Simulation summary

RPBE gives Na2Be4(B2O5)(BO3)2 in P1 a unit-cell edge length a of 8.978 Å, a b lattice parameter of 13.115 Å, a lattice parameter c of 15.525 Å, a unit-cell parameter α of 89.98 deg, a β of 89.97 deg and an interaxial angle gamma of 69.93 deg.
r2SCAN+rVV10 predicts that orthorhombic potassium cyanide in Pmmn, #59 has a unit-cell edge length a of 4.141 Å, a b lattice parameter of 6.009 Å and a lattice parameter c of 5.285 Å. In the lab, it shows a = 4.2 Å (neutron diffraction, on the paper's own axes).
PBE gives AlB2-type VB2 in P6/mmm a unit-cell edge length a of 2.995 Å and a lattice parameter c of 3.027 Å. Experiment gives it a = 2.998, c = 3.055 Å (C32 (AlB2 type)).
AM05 predicts that B2 nickel monoaluminide has a unit-cell edge length a of 2.862 Å. In experiments on NiAl (Pm-3m), a = 2.881 Å (B2).
revTPSS gives monoclinic hafnium(IV) oxide a unit-cell edge length a of 5.099 Å, a b lattice parameter of 5.217 Å, a lattice parameter c of 5.264 Å and a β of 99.28 deg. When HfO2 (P21/c) is measured, a = 5.117, b = 5.175, c = 5.291 Å (on the paper's own axes).
MS2 predicts that potassium monoferrite (KFeO2) in Pbca, #61 has a unit-cell edge length a of 5.565 Å, a b lattice parameter of 11.170 Å and a lattice parameter c of 15.942 Å. When it is measured, a = 5.6, b = 11.26, c = 15.941 Å (320 K, neutron powder diffraction, on the paper's own axes).
revPBE predicts that galenobismutite (PbBi2S4) (remark: it relaxed far from the starting structure) has a unit-cell edge length a of 12.755 Å, a b lattice parameter of 4.093 Å and a lattice parameter c of 15.119 Å. As measured, PbBi2S4 (Pnma) has a = 11.802, b = 4.076, c = 14.569 Å (diffraction, on the paper's own axes).
PBEsol predicts that HfAu in P4/nmm, #129 has a unit-cell edge length a of 3.462 Å and a lattice parameter c of 6.274 Å. Measurements on it find a = 3.46 Å (TiCu type (B11)).
PBE+D3 predicts that rubidium tetrachloroaurate(III) (RbAuCl4) in C2/c, #15 has a unit-cell edge length a of 12.321 Å, a b lattice parameter of 5.803 Å, a lattice parameter c of 9.989 Å and a β of 101.60 deg. Experiment gives it b = 5.902 Å (crystal structure determination, on the paper's own axes).
revPBE predicts that zinc-blende copper monoiodide has a unit-cell edge length a of 6.161 Å. In experiments on CuI (F-43m), a = 6.05 Å.
optB86b-vdW gives alpha-anhydrous beryllium sulfate a unit-cell edge length a of 4.449 Å and a lattice parameter c of 6.959 Å. Experiment gives it a = 4.49, c = 6.9 Å (diffraction).
HSE06 predicts that thallium arsenic selenide (Tl3AsSe3) in R3m, #160 has a unit-cell edge length a of 10.165 Å and a lattice parameter c of 7.243 Å. Experiment gives it a = 9.87, c = 7.094 Å (diffraction).
LDA gives CsPbI2Br in Pnma, #62 a unit-cell edge length a of 8.841 Å, a b lattice parameter of 11.345 Å and a lattice parameter c of 8.257 Å.
BEEF-vdW predicts that HoAu2 in I4/mmm, #139 has a unit-cell edge length a of 3.755 Å and a lattice parameter c of 9.137 Å. Experiment gives it a = 3.677, c = 8.94 Å (MoSi2 type).
vdW-DF3-opt2 gives D022 NbAl3 in I4/mmm a unit-cell edge length a of 3.836 Å and a lattice parameter c of 8.605 Å. Experimentally, it has a = 3.844, c = 8.605 Å (D022).
B3LYP gives FeGe2 in I4/mcm a unit-cell edge length a of 6.093 Å and a lattice parameter c of 5.054 Å. Experiment gives it a = 5.911, c = 4.951 Å (CuAl2 type).